Computed values

| compound | space group | case | method | result | experiment |
|---|---|---|---|---|---|
| CaSb2 | P2_1/m | - | r²SCAN | heat of formation -0.72 eV atom⁻¹ | - |
| NiFeBr2Cl2 | Imma | - | r²SCAN+U | mass per unit volume 4.07 g cm⁻³ | - |
| YZrAsSe | R3m | - | r²SCAN | heat of formation -1.61 eV atom⁻¹ | - |
| BaCuSn | P63/mmc | - | GGA-PBE | volume per atom 30.6 Å3/atom | - |
| Tl2SiF6 | Fm-3m | - | r²SCAN | volume per atom 16.7 Å3/atom | - |
| Ba2MnSbO6 | I4/mmm | - | GGA-PBE | magnetic moment 0.40 μB per atom | - |
| CrRh2Te4 | C2/m | - | GGA-PBE | mass per unit volume 7.90 g cm⁻³; E_compound − E_competing phases 56 meV atom⁻¹; cohesive energy 3.90 eV atom⁻¹; DOS at the Fermi level 0.57 per eV per atom | - |
| Co2O(PO4) | P4_122 | - | r²SCAN | maximum on-site magnetic moment 2.77 μ_B; magnetization 0.00 T; FM stabilisation energy against the most favourable competing order -125 meV per magnetic atom | - |
| MgCrVO4 | P4_122 | element: Li | r²SCAN+U | avg. E_bind of interstitial Li 1.33 eV atom⁻¹; average Li intercalation voltage 1.33 V; volumetric swelling on lithium uptake -0.4 %; number of Li atoms inserted per formula unit 1; E_hull of the Li-filled phase (that phase excluded from the hull) 20 meV atom⁻¹ | - |
| Eu2IrPt | Amm2 | - | r²SCAN | volume per atom 23.7 Å3/atom | - |
| LaTi(BO3)2 | R-3 | - | r²SCAN | magnetic moment 0.10 μB per atom | - |
| Ba6PtI10 | P-1 | - | r²SCAN+rVV10 | magnetic moment 0.00 μB per atom | - |
| Hf2NbTe2 | I4/mmm | - | r²SCAN+D4 | mass per unit volume 9.61 g cm⁻³; E_compound − E_competing phases -37 meV atom⁻¹; DOS at the Fermi level 0.43 per eV per atom | - |
| GaNb4Se8 | F-43m | - | GGA-PBE | volume per atom 22.5 Å3/atom | volume = 21.76 Å³/atom (diffraction) |
| Bi2Th3O8I2 | I4/mmm | - | HSE | calculated min. direct gap 2.83 eV | - |
| Sr2CoN2 | I4/mmm | - | GGA-PBE | volume per atom 18.4 Å3/atom | - |